Computed values

formula; space group; case; measured; theory; remark; result
D022 TaPd3; -; -; -; DFT-r2SCAN; -; "shear modulus G 93 GPa; elastic modulus (E) 245 GPa"
AgAlP2S6; C2; -; -; r2SCAN+D4; -; "mass density 3.17 g cm⁻³; formation energy with respect to competing phases -14 meV per atom"
orthorhombic aluminum molybdate; -; neutral missing Mo atom (v_Mo); -; r2SCAN+U; -; vacancy-induced change in total magnetic moment 0.00 μB
Ba2Sr5B4S13; C2/c; -; -; r2SCAN+rVV10; -; "mass density 3.46 g cm⁻³; formation energy with respect to competing phases -5 meV per atom; energy of cohesion 5.03 eV atom⁻¹"
beta-VTeO4; P2_1/c; -; volume 13.41 Å³/atom (diffraction); DFT-HSE06; -; volume 14 Å³/atom
LiInS2; Pna21; (100) surface; -; r2SCAN+rVV10; -; specific surface energy 0.7 J/m2
Na3CdRh8O16; Pm; -; -; DFT-r2SCAN; -; magnetic moment 0.1 μ_B/atom
V6FeNi; Pm-3; (110) surface; -; DFT-r2SCAN; -; specific surface energy 3.0 J/m2
orthorhombic NdMn4Si2; Cmmm; -; -; DFT-r2SCAN; -; K0 83 GPa
hexagonal Ga4SiC4 (10-10) surface; P6_3mc; -; -; band alignment in G0W0 (on r2SCAN's bands); a learned potential puts a cut that couldn't be used 1.02 J/m² lower; "G0W0 ionization potential of the most stable surface 4.97 eV; depth of the G0W0 quasiparticle conduction band edge below the vacuum level 3.33 eV"
rhombohedral TlGe3SbTe5 (11-20) surface; R3m; -; -; r2SCAN+rVV10; a learned potential puts a cut that couldn't be used 0.15 J/m² lower; "semi-local DFT electron affinity (EA) 4.14 eV; ionization energy (IE) calculated with a semilocal XC functional 4.58 eV"
CaAu2Sn3; C2/m; -; -; DFT-r2SCAN; -; K0 60 GPa
Mo2GaC MAX phase; -; interstitial Fe (Fe_i); -; DFT-r2SCAN; -; "relaxation volume of one Fe interstitial 8.9 Å³; Fe-induced change in net cell magnetic moment (one atom added) 2.15 μB"
orthorhombic SrMg5; Pmma; -; -; DFT-r2SCAN; -; volume 28 Å³/atom
wurtzite-stannite Cu2CdGeS4; Pmn21; -; -; DFT-r2SCAN; -; "electron DOS mass 0.16 m_e; m*_DOS,h 1.23 m_e; smallest splitting between the lowest and next conduction bands near the conduction band minimum 0.61 eV; electron effective mass in the lightest direction 0.16 m_e; maximum directional electron effective mass 0.18 m_e; splitting between the spin-up and spin-down conduction band minima 0.00 eV"
orthorhombic holmium tritelluride; Cmcm; -; -; r2SCAN+D4; -; "crystal elongation from the Wulff construction 1.02; degree of flatness of the equilibrium particle shape 2.9; surface area fraction of the dominant form on the equilibrium crystal shape 54 %; weighted surface energy γ̄ (Wulff shape) 0.30 J/m2; formation energy of a 5 nm nanoparticle -0.964 eV atom⁻¹; equilibrium crystal shape (ECS) sphericity Ψ 0.78"
half-Heusler ScNiBi; F-43m; -; -; DFT-r2SCAN; -; K0 99 GPa
triclinic SrZr7VO16; P1; -; -; r2SCAN0; -; calculated band gap 4.5 eV
Ti8C4O3; R-3m; -; -; DFT-r2SCAN; -; "mass density 5.01 g cm⁻³; formation energy with respect to competing phases 11 meV per atom; energy of cohesion 6.84 eV atom⁻¹; electronic density of states at the Fermi level N(EF) 0.37 per eV per atom"
tetragonal Sm8Pd7PbSb16; I-4m2; -; -; DFT-r2SCAN; -; volume 25 Å³/atom
Rh3CuZn4; I4/mmm; (100) surface; -; the study of adsorption in HSE06+D4 (starting from r2SCAN's structures); -; "H adsorption energy (HSE06+D4) -0.69 eV; energy of adsorption of CH3 from the D4-corrected HSE06 hybrid functional 0.67 eV; HSE06+D4 adsorption energy difference ΔE_H* − ΔE_CH3* -1.36 eV"
tetragonal Ni15ZnGe4; P4/mmm; -; -; DFT-r2SCAN; -; volume 11 Å³/atom
trigonal rubidium indium molybdate; P-3m1; -; -; HSE06 (on a learned potential's structures, which DFT didn't relax again where its forces were small, with any size correction from that potential's own relaxations, and in HSE06's lattice); here with no correction for the supercell's size; copper interstitial migration energy along the most favorable pathway (HSE06) 0.406 eV
thiospinel NiRh2S4; -; -; -; DFT-r2SCAN; -; volume 16 Å³/atom
orthorhombic Hf3CN2 (010) surface; Immm; -; -; DFT-r2SCAN; on (010), next to C and Hf; "activation barrier Ea for H2(ads) dissociation calculated with the r2SCAN functional 0.53 eV; r2SCAN activation energy for H2 dissociation from the gas phase 0.4 eV; r2SCAN dissociative adsorption energy of H2 (adjacent fragments) 0.06 eV; r2SCAN saddle-point energy for H2 dissociation 0.40 eV"
cubic Mg3ZnSe4; P-43m; -; -; DFT-HSE06; -; "calculated smallest direct gap 3.17 eV; mass density 3.69 g cm⁻³; formation energy with respect to competing phases 14 meV per atom"
ε-iron; -; no spin; -; r2SCAN+rVV10; -; ΔHf 0.6 eV atom⁻¹
rhombohedral Mn3CrSe6; R-3; -; -; DFT-r2SCAN; -; "mass density 5.44 g cm⁻³; formation energy with respect to competing phases 42 meV per atom; energy of cohesion 3.60 eV atom⁻¹; electronic density of states at the Fermi level N(EF) 0.36 per eV per atom"
orthorhombic V6SiC4; Cmcm; -; -; DFT-r2SCAN; -; volume 10 Å³/atom
monoclinic Ba17Ca9PdO27; Cm; -; -; PBE0; -; magnetic moment 0.0 μ_B/atom
trigonal Pt5Au4; P-3m1; -; -; r2SCAN+rVV10; -; ΔHf 0.0 eV atom⁻¹
CaPd4P3; P4/mmm; (112) surface; -; DFT-r2SCAN; -; work function φ 4.3 eV